Computed values

* rhombohedral BiIn₂Se [R-3m, No. 166]: rMS-RPBEl average Fermi velocity 9.258 10⁵ m/s
* face-centered cubic Rn, fcc (A1) input geometry: HSE06+D3 calculated smallest direct gap 6.067 eV, Hill-averaged shear modulus G_H 0.94 GPa, isotropic Young's modulus in the Voigt–Reuss–Hill (VRH) scheme 2.39 GPa, second-order elastic constant C11 2.42 GPa, second-order elastic constant C12 1.37 GPa, second-order elastic constant C44 1.40 GPa
* GeC [R3m]: DFT-HSE06 calculated smallest direct gap 4.300 eV
* rhombohedral GaCdAsSe [R3m, No. 160], with the lattice vectors of CdGaSbSe: DFT (LDA) calculated band gap 0.00 eV
* hexagonal MoTaN₂ [P-6m2, No. 187]: DFT-r2SCAN E_form -0.82 eV per atom
* rhombohedral CuTcF₆ [R-3, No. 148], under biaxial strain of +0.75% in the (0001) plane: DFT-PBEsol E_strained − E_unstrained -0.069 meV atom⁻¹, average of the two in-plane principal stresses (tension taken as positive) 0.290 GPa
* Ge2S3Te, sheet, +0.8% biaxial strain in its plane: SCAN+rVV10 WF 5.48 eV
* tetragonal WLi₂S₄ [I-42m, No. 121]: rev-vdW-DF2 second-order elastic constant C33 12.96 GPa, second-order elastic constant C44 9.01 GPa, VRH Poisson's ratio 0.239
* tetragonal GaCoGe [P4/nmm, No. 129], under biaxial strain of -1.2% in the (001) plane: rMS-RPBEl density of states within about 0.2 eV of the Fermi energy 0.332 states/eV per atom, spin polarization P close to the Fermi level 31.57 %, largest local spin magnetic moment μ_spin 0.565 μB
* CH3Cl3Sn [Pnma], at 2 GPa: rVV10 average volume per atom 16.8 Å3/atom [lab value: CH3Cl3Sn (Pnma) at ambient pressure: volume 20.38 Å³/atom (293 K, diffraction)]
* KNaCdSnS4 [I-4], +0.75% shear strain between [100] and [001]: DFT-HSE06 electron effective mass 0.30 m₀
* trigonal NiCo₂La₆ [P-31m, No. 162]: DFT-HSE06 calculated band gap 0.00 eV
* orthorhombic Gd₂B₃C₂ [Cmmm, No. 65], +1.5% [001] uniaxial strain, lateral dimensions fixed: HSEsol density of states within about 0.2 eV of the Fermi energy 0.220 states/eV per atom, spin polarization P close to the Fermi level 11.49 %, largest local spin magnetic moment μ_spin 7.066 μB
* orthorhombic ytterbium diiodide (YbI₂) [Pnnm, No. 58]: DFT-PBEsol Debye temperature Θ_D from the average sound velocity 126.2 K
* tetragonal Be₄KAs₃ [P4/mmm, No. 123]: optPBE-vdW electron effective mass 0.41 m₀
* trigonal ZrHfSi₂C₄ [P3m1, No. 156]: DFT-r2SCAN reciprocal of the direction-averaged inverse hole effective mass 1.960 m₀, median of the optical transition energies 4.157 eV
* CaAuBi [P63mc]: PET-MAD-S 1.6 (machine-learned potential) average volume per atom 26.2 Å3/atom [lab value: CaAuBi (F-43m): volume 26.80 Å³/atom (diffraction)]
* monoclinic ordered Sr₀.₅Ca₀.₅N₂ [C2, No. 5], at p = 2 GPa: DFT-PBEsol average volume per atom 13.3 Å3/atom
* CuGaSi2O6 [R3], +2% biaxial strain in the (0001) plane: TASK electron effective mass 0.40 m₀
* monoclinic BiIn₃Cu₄ [C2/m, No. 12]: DFT-HSE06 (remark: doubtful: it includes the strain energy of another functional's geometry) total energy with respect to the Pmm2-ordered phase 3.872 meV atom⁻¹
* cubic tripotassium hexafluoroaluminate (K₃AlF₆) [Fm-3m, No. 225], Immm starting geometry: DSH calculated smallest direct gap 12.89 eV
* GeTiO3 [Pm-3m]: MACE-MPA-0 (machine-learned potential) longitudinal wave speed c_L in a polycrystal 7.061 km s⁻¹, speed of sound (shear waves, polycrystal) 3.551 km s⁻¹, Debye temperature Θ_D from the average sound velocity 521.2 K
* tetragonal Au₂CoMg₃ [P4/mmm, No. 123]: DFT (LDA) average volume per atom 15.4 Å3/atom
* rhombohedral ordered In₀.₂Sc₀.₈N [R-3m, No. 166]: DFT (LDA) (remark: doubtful: it includes the strain energy of another functional's geometry) E_form -1.83 eV per atom
* orthorhombic Sn₂PbBaO₆ [Amm2, No. 38], under biaxial strain of +1% in the (001) plane: HSE06@PBE calculated smallest direct gap 2.674 eV
* tetragonal Nb₂AuCuAg₄Te₈ [I-4m2, No. 119]: DFT-r2SCAN D_calc 6.262 g cm⁻³, mean distance to the closest neighbouring atom 2.677 angstrom, unit-cell edge length a 9.057 angstrom, c 12.27 angstrom, average distance from the Nb site to its 4 nearest neighbors 2.695 angstrom
* hexagonal Ta₄SrO₁₁ [P6₃22, No. 182], -1% uniaxial deformation along [1-100]: DFT-r2SCAN reciprocal of the direction-averaged inverse hole effective mass 1.374 m₀, E_strained − E_unstrained 0.114 meV atom⁻¹, uniaxial stress σ (positive in tension) -0.412 GPa
* tetragonal Sr₃AsClBr₂ [P4/mmm, No. 123], under biaxial strain of +0.5% in the (001) plane: DFT-PBEsol average volume per atom 33.2 Å3/atom
* cubic InNbF₃ [Pm-3m, No. 221]: SCAN average volume per atom 16.0 Å3/atom
* monoclinic Pb₂ZnBeAs₄ [C2, No. 5]: PET-MAD-S 1.6 (machine-learned potential) average volume per atom 25.0 Å3/atom
* rhombohedral Al₃NO₇ [R3m, No. 160]: G0W0+BSE binding energy of the first direct exciton 3.089 eV, optical gap (lowest bright exciton) 4.921 eV, refractive index n at 589 nm with electron-hole interaction 1.641
* orthorhombic Ta₂Se₅ [Pmmn, No. 59], under biaxial strain of -2% in the (001) plane: r2SCAN+D3(BJ) average volume per atom 31.3 Å3/atom